Calculated properties

Al2SSeTe (space group No. 8) / DD-RSH-CAM / calculated smallest direct gap 2.525 eV
Se2Si (space group No. 227) / HSEsol / calculated band gap 0.00 eV; vs measured: Se2Si (phase not stated): band gap 2.4 eV
CoCr2O6Sn (space group No. 146) / BEEF-vdW / mean electron mass 6.93 m_e
Li8Pb (space group No. 139) / HSE12s / calculated band gap 0.00 eV
Co2Ag3Cu3 (space group Amm2), +1.5% shear strain between [010] and [001] / DFT-HSE06 / net moment 0.53 μB/atom
Cd3MnS3Se (space group No. 38), +1% biaxial strain in the (001) plane / DFT-PBEsol / volume 24.7 Å³/atom
AlCa2Pt2 (space group No. 71) / PET-OMat-S (machine-learned potential) / volume 21.7 Å³/atom
NbGeO4 (space group Cmmm), +2% biaxial strain in the (001) plane / BEEF-vdW / calculated band gap 0.00 eV
Cs2HfNa2S4 (space group No. 21) / DFT-HSE06 / calculated smallest direct gap 4.136 eV / hole mass (harmonic mean over directions) 1.874 m_e
B2IrRuSc (space group No. 119) / MACE-MPA-0 (machine-learned potential) / bulk modulus 179 GPa
AlGaIn2Sc8 (space group No. 44), +3% biaxial strain in the (100) plane / DFT-HSE06 / calculated band gap 0.00 eV
Ga7Ti (space group No. 225), +1% biaxial strain in the (001) plane / MS-B86bl / calculated band gap 0.00 eV
Bi8NiRh2Zn (space group No. 139) / PET-OMat-S (machine-learned potential) / energy of formation -0.04 eV/atom
C3N6Y2 (space group No. 167), +2.4% biaxial strain in the (0001) plane / DFT-PBEsol / calculated band gap 3.90 eV
W2Co3Al (space group P4/mmm) / PET-OMat-S (machine-learned potential) (remark: without LO-TO splitting) / top optical phonon 349 cm-1
wurtzite TeZn (space group No. 186) / bond-order (force field) / volume 27.4 Å³/atom; vs measured: volume 27.59 Å³/atom (diffraction)
Cu2GeHgS3Se (space group No. 8) / AM05 (remark: doubtful: the gap is so narrow that the bands may be crossed or inverted) / calculated smallest direct gap 0.090 eV
Al2B3N7Sc2 (space group No. 44) / DFT-PBEsol / mean electron mass 0.51 m_e
N7Nb4Ti3 (space group No. 166), at 6 GPa / DFT-r2SCAN / volume 10.0 Å³/atom
Cu2PbSe2Te (space group Imm2) / DFT-PBEsol / volume 25.3 Å³/atom
chalcopyrite AgAlTe2, +3% biaxial strain in the (100) plane / optB86b-vdW / calculated band gap 1.05 eV; vs measured: unstrained AgAlTe2 (I-42d): band gap 2.27 eV (300 K, room-temperature measurement quoted from Tell et al.)
CdHg4S2Se3 (space group No. 44) / MVS / calculated band gap 0.81 eV
AsBCaO5 (space group No. 152) / SCAN+rVV10 (remark: doubtful: it includes the strain energy of another functional's geometry) / energy of formation -2.45 eV/atom
Al3InP2Sb2 (space group No. 35) / DFT-PBEsol (remark: without LO-TO splitting) / top optical phonon 376 cm-1